Computed values

ThIr₂Si₂ (space group P4/nmm, #129), (001) in-plane biaxial strain of -1.5% by SevenNet-0 (machine-learned potential) -> volume 17.4 Å³/atom
Sr2TiHfO6 (space group P4/mmm) by PET-OMat-S (machine-learned potential) -> volume 13.3 Å³/atom
ordered Sn₀.₅Si₀.₅O₂ (space group P2, #3), (010) in-plane biaxial strain of +2.4% by PBEsol -> volume 14.3 Å³/atom
Be (space group P6₃/mmc, #194), (0001) in-plane biaxial strain of -1.6% by optB86b-vdW -> volume 7.8 Å³/atom [observed: unstrained Be (P63/mmc): volume = 8.11 Å³/atom (diffraction)]
SiC₃ (space group R3m, #160), (0001) in-plane biaxial strain of +0.75% by PBEsol -> volume 8.2 Å³/atom
AlB2-type HfB2 (space group P6/mmm) by PBEsol -> volume 9.7 Å³/atom [observed: volume = 9.90 Å³/atom (diffraction)]
PbTi2SnO6 (space group P4/mmm) by MACE-MPA-0 (machine-learned potential) -> volume 12.4 Å³/atom
Ca3MnO4 (space group C2/m), -0.5% biaxial strain in the (010) plane by rigid-ion Morse (force field) -> volume 12.9 Å³/atom
RbPbI₂Br (space group P4/mmm, #123), at 3 GPa by PBE+D3 -> volume 42.3 Å³/atom
B2 NiAl (space group Pm-3m, #221), at 4 GPa by PBE -> volume 11.8 Å³/atom [observed: NiAl (Pm-3m) at ambient pressure: volume = 11.96 Å³/atom (diffraction)]
TaVCo4 (space group F-43m), -3.6% uniaxial strain along [001] by CHGNet 0.3.0 (machine-learned potential) -> volume 12.0 Å³/atom
LiH (space group Fm-3m, #225), (001) in-plane biaxial strain of +1% by PBEsol -> volume 8.0 Å³/atom [observed: unstrained LiH (Fm-3m): volume = 8.45 Å³/atom (diffraction)]
PbHgSTe (space group P3m1) by PBE -> volume 35.9 Å³/atom
ordered W₀.₂₅Mo₀.₇₅Se₂ (space group Pm, #6) by rev-vdW-DF2 -> volume 21.5 Å³/atom
NaLiSO (space group P3m1) by r²SCAN -> volume 16.4 Å³/atom
θ-Ni2Si (space group P63/mmc) by GFN1-xTB (tight binding) -> volume 12.7 Å³/atom [observed: volume = 10.22 Å³/atom (diffraction)]